Task: estimate the DFT-PBE result for orthorhombic PtCo4Al7 in No. 47.
Answer: theoretical bandgap energy 0.0 eV

Task: estimate the PET-MAD-S 1.6 (machine-learned potential) result for PtPb in P63/mmc.
Answer: volume 23 Å³/atom
Experiment gives it a volume of 21.49 Å³/atom (diffraction).

Task: estimate the PBE+D3(BJ) result for rhombohedral Ga2B3N4As in No. 160 (+2.4% biaxial strain in the (0001) plane).
Answer: average DOS within approximately ±0.2 eV of the Fermi level 0.127 states/eV per atom, elastic strain energy 16.22 meV atom⁻¹ and avg. in-plane stress (+ = tension) 10.77 GPa

Q: What does DFT (LDA) give for hexagonal YLuO3 in No. 194 (remark: doubtful: it includes the strain energy of another functional's geometry)?
A: The formation energy from the elements is -3.8 eV atom⁻¹.